Computed values

vacancy-ordered double perovskite Cs2SnCl6 [Fm-3m], -1.5% biaxial strain in the (001) plane
functional: AM05
calculated E$_g$^dir: 2.753 eV
experiment: unstrained Cs2SnCl6 (cubic vacancy-ordered perovskite, Fm-3m): optical gap = 4.4 eV (powder, optical absorption)